Crystal	Symmetry	Case	Functional	Remark	Result	expt.
GeSi6Sn	I-4, tetragonal	(100) biaxial strain, ε = +2.4%	PBEsol	doubtful: the gap is so narrow that the bands may be crossed or inverted	computed band gap E_g 0.1 eV	-
NbCu2Al intermetallic	P6_3/mmc, hexagonal	-	PET-OMat-S (machine-learned potential)	-	minimum optical phonon frequency ω_min at the Γ point (imaginary modes negative) 102.8 cm-1	-
barium palladium silicide (BaPd2Si)	P6_3/mmc, hexagonal	-	PBEsol	-	density of electronic states g(E) within roughly 0.2 eV on either side of the Fermi level 0.615 states/eV per atom	-
Ni3Zn2PtCu9 intermetallic	Cm, monoclinic	-	PBEsol	-	ΔE_f -0.1 eV atom⁻¹	-
C10H6Se2	P-1, triclinic	-	r2SCAN+D3(BJ)+SOC	-	computed band gap E_g 2.5 eV	-
SSe7V4	P3m1, trigonal	spin-restricted	LDA	-	density of electronic states g(E) within roughly 0.4 eV on either side of the Fermi level 0.683 states/eV per atom	-
dolomite CaMgC2O6	R-3	-	HSE06	-	computed smallest direct gap 7.683 eV	-
silver vanadium selenide (Ag3VSe4)	Ima2, orthorhombic	-	SevenNet-l3i5 (machine-learned potential)	-	volume per atom 25 Å³/atom	-
Mn3Fe4Co	P2/m	-	MACE-MPA-0 (machine-learned potential)	-	incompressibility 119 GPa	-
scandium yttrium gallium nitride (ScY6GaN8)	P3m1, trigonal	-	r2SCAN	-	volume per atom 16 Å³/atom	-
NpBr4	I41/amd	-	PBEsol+SOC	-	magnetization M 0.5 Bohr magnetons per atom	-
Ag3PO4	P-43m	-	MACE-MPA-0 (machine-learned potential)	-	volume per atom 15 Å³/atom	Ag3PO4 (P-43n): volume = 13.68 Å³/atom (diffraction)
Ni8Sn3 intermetallic	C2/m, monoclinic	-	PBEsol	-	ρ 9.787 g cm⁻³; mean nearest-neighbor separation 2.551 Å; a-axis length 8.017 Å; unit-cell edge length b 3.733 Å; unit-cell edge length c 9.756 Å; β (conventional cell) 106.4 °	-
Ni4Cu5Sn3 intermetallic	P3m1, trigonal	(11-20) biaxial strain, ε = -0.5%	HSE06	-	density of electronic states g(E) within roughly 0.4 eV on either side of the Fermi level 0.325 states/eV per atom; ΔE vs. the undeformed cell 0.467 meV atom⁻¹; mean in-plane stress σ_∥ (positive = tensile) -1.166 GPa	-
O (oxygen)	P4_2/mnm, tetragonal	under 4 GPa	LDA+SOC	-	largest local magnetic moment (spin contribution) 0.799 μ_B; maximum on-site orbital magnetic moment (absolute value) 0.001 μ_B	-
In2S2Te	Immm, orthorhombic	-	PBEsol	-	density of electronic states g(E) within roughly 0.2 eV on either side of the Fermi level 0.255 states/eV per atom	-